Simulation summary

ordered ZnS0.75Se0.25 (Cm) was studied in DFT (PBEsol), where its V/N equals 20 Å^3/atom. Ga5N3As2 (R3m) (P = 5 GPa) was studied in HSE06 hybrid DFT, where its computed energy band gap equals 0.0 eV. Within PET-MAD-S 1.6 (machine-learned potential), CsCl-type PdLi (Pm-3m) is found to have a V/N of 13 Å^3/atom. Measurements on PdLi (Pm-3m) find a volume of 13.31 Å³/atom (diffraction). Pb2VO4 (I4/mmm) was studied in PBEsol+DMFT, where its maximum dynamically screened moment of a d shell in the paramagnetic state equals 0.721 μ_B, its largest instantaneous d-shell magnetic moment equals 1.594 μ_B and its mass enhancement m*/m equals 2.138.